According to DFT (r2SCAN), Mn₂FeCo (Amm2, No. 38) has a cell parameter a of 3.842 Å, a b of 2.422 Å, a cell length c of 17.50 Å, a density of 9.164 g/cc, an average nearest-neighbor distance of 2.335 Å and a minimum first-shell coordination distance d_min of Co of 2.318 Å.
According to optB88-vdW, TiAgBr₆ (P-1, No. 2) has a calculated VBM–CBM gap of 0.0 eV.
At the DFT (PBEsol) level, Sr₂PdLiAs₂ (P-6m2, No. 187) (-1% uniaxial strain along [010]) shows a N(E) within ~0.2 eV of EF of 0.538 states/eV per atom, a total energy per atom referenced to zero strain of 0.707 meV/atom and a uniaxial tensile stress (negative in compression) of -0.989 GPa.
According to DFT (PBEsol), Sn₃CdS₄ (P-43m, No. 215) has a median energy of optical excitations of 3.644 eV.
In experiments on LaFeO3 (Pnma), the saturation moment per atom is 0.0088 μB (orthorhombic perovskite, single crystal, in a saturating field, weak ferromagnetic moment of canted antiferromagnet, bulk). At the DFT (r2SCAN) level, LaFeO3 (Pnma) shows a net magnetization of 0.8 μB/atom.
According to DFT (PBEsol), LaCu₃Al₂ (P6/mmm, No. 191) has an isotropic shear modulus μ (Hill approximation) of 43.23 GPa, a polycrystalline Young's modulus (Hill) of 113.4 GPa, an elastic stiffness c11 of 134.7 GPa, an elastic stiffness c12 of 75.66 GPa, an elastic stiffness c13 of 74.61 GPa and an elastic stiffness c33 of 195.5 GPa.
According to OFR2, Ca2NiCd3Ga4 (P-4m2) (remark: doubtful: it includes the strain energy of another functional's geometry) has a formation energy from the elements of -0.2 eV atom⁻¹.
At the DFT (PBEsol) level, InGa₃Al₄N₈ (P3m1, No. 156) (at 6 GPa) shows a harmonic average of the effective mass of holes over crystal directions of 0.798 m₀.
According to HSE12, Cu₂CaGeS₂Se₂ (C2, No. 5) has a calculated direct band gap of 2.640 eV.
According to rev-vdW-DF2, Ir₃Rh₃Pt₂Al₈ (Fmm2, No. 42) (Fmm2 order with 43% unlike pairs) has a N(E) within ~0.4 eV of EF of 0.278 states/eV per atom.
At the r²SCAN+D3(BJ) level, Hf₂Sn₃S₁₀ (C2/m, No. 12) shows an average volume per atom of 23 A^3/atom.
According to MACE-MPA-0 (machine-learned potential), Ti₃IrCo₂ (P-3m1, No. 164) (+3% uniaxial strain along [1-100], other dimensions held) has a total energy per atom referenced to zero strain of 9.253 meV/atom and a uniaxial tensile stress (negative in compression) of 6.808 GPa.
According to DFT (r2SCAN), Sc2Y2GaN5 (R-3m) has an elastic Debye temperature θD of 603.4 K.
According to PET-MAD-S 1.6 (machine-learned potential), YAu₂GaAl (P4/nmm, No. 129) (-0.8% biaxial strain in the (001) plane) has a total energy per atom referenced to zero strain of 0.848 meV/atom and an average in-plane stress (tensile positive) of -0.871 GPa.
At the DFT (PBEsol) level, Mo2FePt9 (P4/mmm) (remark: doubtful) shows a S-wave velocity of the polycrystalline material of 2.428 km s⁻¹ and an elastic Debye temperature θD of 329.8 K.
At the hybrid DFT (HSE06) level, ScRhInAl₄ (P4/mmm, No. 123) shows a formation energy from the elements of -0.7 eV atom⁻¹.
At the DFT (PBEsol) level, Na₂ScCrSe₄ (P2/m, No. 10) (spins up-up-down) shows a calculated VBM–CBM gap of 0.7 eV.
According to DFT (r2SCAN), Ba₃Hf₂Se₇ (I4/mmm, No. 139) has a calculated direct band gap of 1.032 eV.
Measurements on ZrO2 (monoclinic, P21/c) find a smallest direct gap of 5.3 eV (electron energy loss spectroscopy). At the hybrid DFT (HSE06) level, cubic zirconia shows a calculated direct band gap of 5.433 eV and a relative energy vs. the Pbcn polymorph of 21.96 meV/atom.
At the DFT (PBEsol) level, FeV₂InN (P4/mmm, No. 123) (on the lattice of FeCo2InN) shows a K0 of 317 GPa.
According to DFT (r2SCAN), anti-CdI2-type dititanium oxide (P-3m1, No. 164) (+2.25% shear strain between [0001] and [1-100]) has an average nearest-neighbor distance of 2.137 Å, a minimum first-shell coordination distance d_min of Ti of 2.137 Å and a longest Ti–neighbour distance in the first coordination sphere of 2.161 Å.
At the PET-MAD-S 1.6+D3(BJ) (machine-learned potential) level, rh-indium oxide (-3% uniaxial strain along [1-100]) shows a total energy per atom referenced to zero strain of 7.414 meV/atom and a uniaxial tensile stress (negative in compression) of -6.179 GPa.
According to PET-MAD-S 1.6 (machine-learned potential), In₂Al₃As₃Sb₂ (Imm2, No. 44) has a formation energy from the elements of -0.4 eV atom⁻¹.
According to WC, ordered ZnS₀.₇₅Te₀.₂₅ (R3m, No. 160) (at 2 GPa) has a calculated direct band gap of 0.338 eV.
According to DFT (PBEsol), KAgC₂N₂ (R-3m, No. 166) (-1% uniaxial strain along [1-100]) has a calculated direct band gap of 3.416 eV.
At the DFT (LDA) level, Ba₂IrCuCd₄ (Amm2, No. 38) shows a N(E) within ~0.2 eV of EF of 0.496 states/eV per atom.
At the DFT (r2SCAN) level, CaTeF₆ (Immm, No. 71) (on the lattice of SrTeF6) shows a calculated direct band gap of 4.835 eV.
According to hybrid DFT (HSE06), La₄InGa₃O₁₂ (P-1, No. 2) has a calculated VBM–CBM gap of 5.1 eV.
According to hybrid DFT (HSE06), Hg2Mg3S4Se (R3m) has a calculated direct band gap of 1.510 eV.
Experimentally, Si (diamond, Fd-3m) has a bulk modulus of 99 GPa. According to DFT (LDA), simple cubic silicon has a K0 of 102 GPa.
According to DFT (PBEsol), InAl4N2P3 (R3m) (+1% biaxial strain in the (0001) plane) has a total energy per atom referenced to zero strain of 2.116 meV/atom and an average in-plane stress (tensile positive) of 1.991 GPa.
According to DFT (r2SCAN), Mn₅Te₄ (I4/m, No. 87) (remark: doubtful: it includes the strain energy of another functional's geometry) has a formation energy from the elements of 0.0 eV atom⁻¹.